Computed values

At the DFT-PBEsol level, Ti4Co7Ge6 (Im-3m) (+2% uniaxial strain along [111], other dimensions held) (remark: doubtful) shows a D(E) averaged from about 0.4 eV below to about 0.4 eV above E_F of 0.639 states/eV per atom.

At the DFT-PBE level, orthorhombic CrCo4Si2 (Pnma) shows a V/N of 10.9 Å³/atom.

At the DFT-PBE level, γ-lithium aluminium oxide (-0.5% biaxial strain in the (001) plane) shows an electron effective mass m* of 0.47 m_e.

According to PET-OMAD-S (machine-learned potential), cubic BaSrHf2O6 (Fm-3m) (+1.5% biaxial strain in the (001) plane) has a total energy per atom referenced to zero strain of 7.116 meV atom⁻¹ and an average in-plane normal stress (+ tensile, − compressive) of 5.254 GPa.

At the DFT-r2SCAN level, tetragonal In2PAs (P-4m2) (+2.25% uniaxial strain along [001]) shows a total energy per atom referenced to zero strain of 2.528 meV atom⁻¹ and an axial stress under uniaxial loading (tensile positive) of 1.335 GPa.

According to DFT-r2SCAN, rhombohedral Al4PAs2Sb (R3m) (+0.5% uniaxial strain along [0001]) has a total energy per atom referenced to zero strain of 0.250 meV atom⁻¹ and an axial stress under uniaxial loading (tensile positive) of 0.674 GPa.

According to RPBE, HfNbCN (R3m) (-1% uniaxial strain along [0001]) has a D(E) averaged from about 0.2 eV below to about 0.2 eV above E_F of 0.346 states/eV per atom, an average electron speed at the Fermi level of 6.429 10⁵ m/s, a total energy per atom referenced to zero strain of 1.479 meV atom⁻¹ and an axial stress under uniaxial loading (tensile positive) of -3.771 GPa.

According to DFT (LDA), InGaN2 (P3m1) (remark: without LO-TO splitting) has a highest-frequency Γ mode without LO–TO splitting of 663 cm^-1.

In the lab, CoPt (P4/mmm) shows an ordered moment of 1.7 μB (for Co, on a powder). According to DFT-PBEsol, L10 CoPt has a D(E) averaged from about 0.2 eV below to about 0.2 eV above E_F of 1.101 states/eV per atom, a spin polarization near the Fermi level of -62.48 % and a maximum local spin moment of 1.842 μ_B.

At the DFT-PBE level, SiGe (Cm) (-1.6% biaxial strain in the (001) plane) shows a total energy per atom referenced to zero strain of 6.856 meV atom⁻¹ and an average in-plane normal stress (+ tensile, − compressive) of -3.146 GPa.

At the rev-vdW-DF2 level, orthorhombic trisilver arsenide (Pmm2) (-1% biaxial strain in the (001) plane) shows a D(E) averaged from about 0.2 eV below to about 0.2 eV above E_F of 0.312 states/eV per atom, an average electron speed at the Fermi level of 7.376 10⁵ m/s, a total energy per atom referenced to zero strain of 0.942 meV atom⁻¹ and an average in-plane normal stress (+ tensile, − compressive) of -0.965 GPa.

According to r²SCAN+rVV10, monoclinic Pt2SSeTe2 (Pm) (-2% biaxial strain in the (001) plane) has a D(E) averaged from about 0.2 eV below to about 0.2 eV above E_F of 0.275 states/eV per atom, a total energy per atom referenced to zero strain of 6.119 meV atom⁻¹ and an average in-plane normal stress (+ tensile, − compressive) of -2.308 GPa.

At the PET-OMAD-S (machine-learned potential) level, scheelite-type yttrium orthoarsenate shows a softest optical mode frequency at q = 0 (negative if unstable) of 145.1 cm^-1.

According to DFT-PBE, Sr3NbRu2O9 (Cmmm) (+2% biaxial strain in the (001) plane, other dimensions held) has a total magnetic moment per atom of 0.18 μB/atom.

At the DFT-PBE level, ScGaN2 (Pna21) shows a crystallographic density D_x of 4.535 g cm⁻³, a mean nearest-neighbor separation of 2.002 Å, a length of lattice vector a of 5.855 Å, a cell parameter along the b axis of 6.831 Å, a unit-cell parameter c of 5.226 Å and a mean bond length between the Ga site and its 4 nearest neighbours of 1.983 Å.

According to MEAM (force field), tetragonal Fe4CoNi3 (P4mm) has a softest optical mode frequency at q = 0 (negative if unstable) of 65.41 cm^-1.